{"formula": "HgGa4P4Te", "sg": "R3m", "case": "-2.4% biaxial strain in the (0001) plane", "xc": "DFT-r2SCAN", "volume [Å³/atom]": 21.8}
{"formula": "HgTlAlSeTe3", "sg": "P1, no. 1", "xc": "PET-OMAD-S (machine-learned potential)", "energy of formation [eV/atom]": -0.25}
{"formula": "Ga3AlSbAs3", "sg": "Amm2, no. 38", "xc": "GFN1-xTB (tight binding)", "shear modulus (Hill average) [GPa]": 26.15, "Young's modulus (Hill average) [GPa]": 68.15, "Poisson's ratio (Hill average)": 0.303, "Vickers hardness (empirical estimate) [GPa]": 3.949, "longitudinal speed of sound in a polycrystal [km/s]": 4.339, "transverse speed of sound in a polycrystal [km/s]": 2.307}
{"formula": "LaAgCdP2", "sg": "P3m1, no. 156", "xc": "PET-OMAD-S (machine-learned potential)", "lowest optical phonon at the zone centre (negative if imaginary) [cm⁻¹]": 67.41, "mean lattice thermal conductivity at 300 K [W/(m K)]": 2.218, "lattice thermal conductivity across the c axis at 300 K [W/(m K)]": 2.632, "lattice thermal conductivity along the c axis at 300 K [W/(m K)]": 1.390, "mean lattice thermal conductivity at 300 K with a single isotope of each element [W/(m K)]": 2.232}
{"formula": "CsRbCaCl4", "sg": "I4mm, no. 107", "case": "-1.2% (001) biaxial strain", "xc": "AM05", "energy relative to the unstrained cell [meV/atom]": 1.398, "mean in-plane stress, positive in tension [GPa]": -0.511}
{"formula": "CV2", "sg": "P-3m1, no. 164", "case": "ε = +2.4% along [11-20], all other strain components zero", "xc": "DFT (LDA)", "lowest optical phonon at the zone centre (negative if imaginary) [cm⁻¹]": 212.1}
{"formula": "chalcopyrite LiGaSe2", "measured": "a = 5.863, c = 10.732 Å (single crystal, 296 K, single-crystal X-ray diffraction); LiGaSe2 (Pna21): density 4.24 g/cm³ (single crystal, calculated from X-ray cell)", "xc": "DFT-r2SCAN", "density [g/cm³]": 4.173, "mean distance to the nearest neighbour [Å]": 2.447, "lattice constant a [Å]": 5.872, "lattice constant c [Å]": 10.83, "mean distance from Se to its 4 nearest neighbours [Å]": 2.480}
{"formula": "SnTi2S5Se", "sg": "Cm", "xc": "r²SCAN+rVV10", "computed band gap [eV]": 0.46}
{"formula": "Na3Ag3Sb2", "sg": "R-3m, no. 166", "case": "under uniaxial strain of -1% in the [0001] direction", "xc": "DFT-PBEsol", "remark": "without LO-TO splitting", "top optical phonon [cm-1]": 224}
{"formula": "CdAl4As4S", "sg": "R3m, no. 160", "xc": "DFT-r2SCAN", "elastic Debye temperature [K]": 361.2}
{"formula": "GaAl3N4", "sg": "R-3m, no. 166", "case": "under uniaxial strain of +1.5% in the [1-100] direction", "xc": "HSE06+BSE", "refractive index at 589 nm with excitons": 2.401}
{"formula": "Ta2CoAl3", "sg": "R-3m, no. 166", "xc": "DFT-HSE06", "volume [Å³/atom]": 14.5}